Computed values

Q: What does DFT-PBEsol give for the InScSe3(11-20) surface (space group P6_3/mmc) (t_film = 4.3 Å)?
A: The E_vac − E_VBM is 5.68 eV.

Q: What does DFT-PBE give for YCd2Si2 (space group P-3m1)?
A: The DOS within ~0.4 eV of E_F is 0.354 states/eV per atom.

Q: What does WC give for Co3O8Zn2 (space group P6_3mc)?
A: The highest spin moment of any atom is 0.601 μB.

Q: What does DFT-PBE give for LaNiSi (space group I4_1md)?
A: The lattice parameter a is 4.190 angstrom, the c-axis lattice parameter is 14.02 angstrom, the calculated density is 6.090 g/cm3, the average nearest-neighbor distance ⟨d_NN⟩ is 2.607 angstrom and the min. internuclear distance is 2.371 angstrom.
As measured, it has a = 4.178, c = 14.066 Å (powder XRD).

Task: estimate the DFT-PBE result for P substituting for O (next to 1 Si) in HfSn2SiO8 (space group Cmmm) (1 in 16).
Answer: total magnetic moment per cell 1 μB and highest spin moment of any atom 0.879 μB

Q: What does DFT-r2SCAN give for InSn (space group Cmme)?
A: The DOS within ~0.2 eV of E_F is 0.440 states/eV per atom and the Fermi velocity averaged over the Fermi surface is 11.00 10⁵ m/s.

Task: estimate the DFT-PBEsol result for the In3Sn(010) surface (space group Cm) (t_film = 5.5 Å).
Answer: average nearest-neighbor distance ⟨d_NN⟩ 2.876 angstrom, film thickness measured between the outermost atomic centers 3.204 angstrom and min. internuclear distance 2.865 angstrom

Q: What does MACE-MPA-0 (machine-learned potential) give for ordered Mg0.5Zn0.5H2SeO5 (space group P-1)?
A: The polycrystalline transverse sound velocity is 2.684 km/s and the elastic Debye temperature θ_D is 396.5 K.

Q: What does PBE0@PBE give for ordered MoS1.5Se0.5 (space group C2/m)?
A: The calculated E_g^dir is 2.571 eV.

Task: estimate the DFT-PBE result for the (10-10) surface of In6PSb5 (space group P-3m1) (3.7 Å film).
Answer: calculated band-gap energy 0.00 eV

Task: estimate the DFT-r2SCAN result for a neutral Te vacancy (site 1 of 2) in In2GaTe3 (space group Immm) (30-atom cell, from the pure elements).
Answer: E_form 1.80 eV

Task: estimate the MACE-MPA-0 (machine-learned potential) result for the IrO2(100) surface (space group P4_2/mnm) (t_film = 13.5 Å).
Answer: γ_surf 1.76 J/m2

Q: What does DFT-PBE give for BrCl2CsPb perovskite (space group P4/mmm)?
A: The volume per atom is 39.5 Å³/atom.

Task: estimate the DFT-PBEsol result for the AlGaNP(11-20) surface (space group R3m) (t_film = 3.5 Å).
Answer: electron affinity χ 3.50 eV

Task: estimate the DFT-PBEsol result for MoN2O2Ti (space group C2/m).
Answer: min. internuclear distance 1.758 angstrom

Q: What does DFT-PBE give for LaN2Y (space group P4/mmm)?
A: The volume per atom is 16.8 Å³/atom.

Q: What does DFT (LDA) give for the (001) surface of rock-salt HfC (space group Fm-3m) (9.3 Å film) (remark: doubtful: it includes the strain energy of another functional's geometry)?
A: The γ_surf is 2.16 J/m2.
Experiment gives HfC (phase not stated) a mean surface energy of 1.825 J/m² (1773 K, multiphase equilibrium).

Q: What does DFT-PBEsol give for Co3NiSi4 (space group P2_1) (remark: doubtful: it includes the strain energy of another functional's geometry)?
A: The ΔH_f is -0.68 eV atom⁻¹.

Task: estimate the DFT-PBEsol result for the As2BaNi2(001) surface (space group C2/m) (t_film = 7.8 Å).
Answer: DOS within ~0.2 eV of E_F 0.601 states/eV per atom

Q: What does DFT (LDA) give for the (11-20) surface of NiCuAl3 (space group P-3m1) (8.1 Å film)?
A: The workfunction is 4.83 eV.

Task: estimate the PET-MAD-S 1.6 (machine-learned potential) result for an Al substitutional on Si in C2SiTa (space group P6_3mc) (1-in-8 replacement).
Answer: substitution energy E_sub -0.80 eV

Q: What does PET-OMat-S (machine-learned potential) give for AuNiSb2 (space group P-3m1)?
A: The ΔH_f is -0.18 eV atom⁻¹.

Q: What does DFT-HSE06 give for thorite (O4SiTh)?
A: The calculated band-gap energy is 6.99 eV.

Task: estimate the mBJ result for Pb substituting for In in YScInN3 (space group P3m1) (1 in 4).
Answer: total magnetic moment per cell 0.959 μB and highest spin moment of any atom 0.213 μB

Q: What does DFT-PBE give for a C substitutional on Ge (next to 4 Si) in Ge3Si2Sn (space group I-4m2) (C doping level: 3.7%)?
A: The calculated energy gap between occupied and unoccupied states is 0.000 eV.

Task: estimate the DFT-PBEsol result for the (100) surface of GeSiO4 (space group C2/m) (4.4 Å film).
Answer: calculated band-gap energy 0.00 eV

Q: What does rev-vdW-DF2 give for the AuCuSn2(010) surface (space group Pnnm) (t_film = 7.3 Å) (remark: doubtful: it includes the strain energy of another functional's geometry)?
A: The γ_surf is 0.82 J/m2.

Q: What does rSCAN give for an Al substitutional on B (site 3 of 3) in hP12-B2W (space group P6_3/mmc) (Al doping level: 12.5%)?
A: The DOS within ~0.4 eV of E_F is 0.388 states/eV per atom.

Task: estimate the DFT-r2SCAN result for a neutral native O interstitial in Ba2O6SbSc (space group P4/mmm) (40-atom supercell) (remark: doubtful).
Answer: calculated width of the largest electronic gap close to E_F 1.592 eV and calculated energy gap between occupied and unoccupied states 1.592 eV
Experimentally, undoped Ba2O6SbSc (Fm-3m) has a band gap of 4.2 eV (powder, diffuse reflectance).

Task: estimate the DFT-PBE result for the CoGe2Pt(100) surface (space group Pmn2_1) (t_film = 3.6 Å).
Answer: γ_surf 1.09 J/m2

Q: What does DFT-PBE give for the (100) surface of LuTiO3Cl (space group C2/m) (9.5 Å film)?
A: The E_vac − E_VBM is 6.16 eV.

Q: What does DFT-PBE give for a neutral La vacancy in LaPd5 (space group P6/mmm) (36-atom cell)?
A: The mean outward displacement of first-shell atoms from the defect site is -0.023 angstrom and the maximum change in position of a host atom is 0.132 angstrom.